Calculated properties

With PBE+D3(BJ), we obtain for B3 OZn a harmonic mean of the directional hole effective masses of 0.355 mₑ. Measurements on OZn (wurtzite, P63mc) find a hole mass of 0.59 m_e. Calculations on C4HfNb3 (Pm-3m) with DFT-PBEsol yield an electronic density of states near the Fermi level (within about 0.4 eV) of 0.333 states/eV per atom, a Voigt–Reuss–Hill shear modulus of 213.2 GPa, a Young's modulus (Voigt–Reuss–Hill average) of 518.6 GPa, a maximum phonon frequency at Γ (simulation cell) of 649.1 cm-1, a ΔH_mix relative to HfC (Fm-3m) and NbC (Fm-3m) of 2.425 meV atom⁻¹ and a Poisson's ratio (Voigt–Reuss–Hill average) of 0.216. Calculations on WC-type NbN (P-6m2) with MS2 yield a calculated bandgap of 0.00 eV. As measured, NbN (Fm-3m) has a band gap of 0 eV (a metal, no gap). With DFT-PBEsol, we obtain for Hf4Si3GeS4 (I-42m) a formation energy of -1.24 eV atom⁻¹. With DFT-PBE, we obtain for InN (+3.6% isotropic strain within the (0001) plane) a volume per atom of 16.8 Å³/atom. As measured, unstrained InN (P63mc) has a volume of 15.39 Å³/atom (diffraction). With PBE+D3(BJ), we obtain for CuAu-ordered AsGa2P (P-4m2) (+0.75% isotropic strain within the (001) plane) a calculated bandgap of 1.00 eV. As measured, unstrained GaP0.5As0.5 (alloy, F-43m) has a band gap of 2.05 eV. Calculations on As2Ta (I4/mmm) with DFT-r2SCAN yield a direction-averaged ρλ of 7.564 10⁻¹⁶ Ω m², a bulk resistivity × MFP, basal plane of 7.493 10⁻¹⁶ Ω m², a ρλ product along [001] of 7.710 10⁻¹⁶ Ω m², a Poisson's ratio (Voigt–Reuss–Hill average) of 0.261, an isotropic aggregate VP of 4.938 km s⁻¹ and a S-wave velocity of the polycrystalline material of 2.807 km s⁻¹. With DFT-PBEsol, we obtain for AuCs (Pm-3m) a Voigt–Reuss–Hill shear modulus of 8.24 GPa, a Young's modulus (Voigt–Reuss–Hill average) of 20.93 GPa, a C11 of 22.34 GPa, a C12 of 11.66 GPa and a C44 of 11.01 GPa. With DFT-r2SCAN, we obtain for galena (PbS) (Fm-3m) (+3% biaxial strain in the (001) plane, other dimensions held) a mean nearest-neighbour distance of 2.987 Å, a minimum distance from S to its nearest neighbors of 2.987 Å and a largest S–ligand distance in the first coordination shell of 3.077 Å. With SevenNet-0 (machine-learned potential), we obtain for antifluorite PRh2 a volume per atom of 14.4 Å³/atom. In experiments on PRh2 (Fm-3m), the volume is 13.85 Å³/atom (diffraction). With DFT-PBEsol, we obtain for AgAuS (Cmcm) a harmonic mean of the directional hole effective masses of 0.118 mₑ, a Voigt–Reuss–Hill shear modulus of 13.20 GPa, a Young's modulus (Voigt–Reuss–Hill average) of 35.63 GPa, a Poisson's ratio (Voigt–Reuss–Hill average) of 0.350 and an isotropic aggregate VP of 2.469 km s⁻¹. Calculations on SiTa2 (I4/mcm) (+3% biaxial strain parallel to (110), zero out-of-plane strain) with DFT-PBE yield an electronic density of states near the Fermi level (within about 0.2 eV) of 0.595 states/eV per atom, a strain energy of 42.00 meV atom⁻¹ and a direction-averaged in-plane stress σip (positive for tension) of 12.92 GPa.